Calculated properties

GFN1-xTB (tight binding) gives Ge3Si2C (P3m1) (+1.6% biaxial strain in the (11-20) plane) an electronic density of states near the Fermi level (within about 0.2 eV) of 0.141 states/eV per atom, an E(ε) − E(0) of 2.391 meV per atom and a mean in-plane stress σ∥ (positive = tensile) of 1.102 GPa.
r²SCAN gives hexagonal ZnTe (P6_422, no. 181) (+1.5% uniaxial strain along [0001]) (remark: without LO-TO splitting) a top zone-centre optical mode of 185 cm⁻¹. As measured, unstrained ZnTe (zinc blende, F-43m) has a highest zone-centre phonon of 177 cm⁻¹ (single crystal, 300 K, off-resonance Raman).